Simulation summary

compound & symmetry & system & theory & mean atomic volume [Å3/atom] & experimental value \\
\hline
Al$_5$As$_3$BN$_3$ & Cm & at 3 GPa & r2SCAN & 14.3 & - \\
BaMnZn$_2$ & P4/mmm & ferromagnetic (001) planes stacked antiferromagnetically & PBE & 22.0 & - \\
NdNi3C & Pm-3m & at 6 GPa & SevenNet-l3i5 (machine-learned potential) & 12.4 & - \\
CaSb2O6 & Fm-3m & - & SevenNet-0 (machine-learned potential) & 13.6 & CaSb2O6 (P-31m): volume = 13.27 Å³/atom (294 K, diffraction) \\
Pt3NiGeSi3 & Pm & +2% uniaxial strain along [100] & PBEsol & 14.5 & - \\
orthorhombic BaCaTi$_{2}$O$_{6}$ & Amm2, #38 & - & PBEsol & 12.1 & - \\
Na2Mg2CS & P4mm & - & PBEsol & 18.0 & - \\
Hf$_2$S$_8$TiZr & P$\bar{4}$2m & at 5 GPa & MACE-MPA-0 (machine-learned potential) & 19.3 & - \\
BrCs$_2$I & Fm$\bar{3}$m & biaxially strained by +1.6% in the (001) plane & PBEsol & 43.4 & - \\
GeSi$_5$ & Pmma & at 3 GPa & r2SCAN & 20.0 & - \\
beta-quartz silica & - & - & PBE+D3(BJ) & 13.8 & volume = 13.23 Å³/atom (diffraction) \\
hafnium nitride & F$\bar{4}$3m & - & PBEsol & 14.5 & HfN (Fm-3m): volume = 11.53 Å³/atom (diffraction) \\
Cd$_2$Mg$_5$O$_7$ & R$\bar{3}$m & - & PBEsol & 10.4 & - \\
BaNiSe2 & R-3m & - & SevenNet-l3i5 (machine-learned potential) & 24.6 & - \\
CHfN$_2$Zr$_2$ & P3m1 & at 4 GPa & PBE & 12.1 & - \\
GeO$_4$Sn & R$\bar{3}$m & - & PBEsol & 24.6 & - \\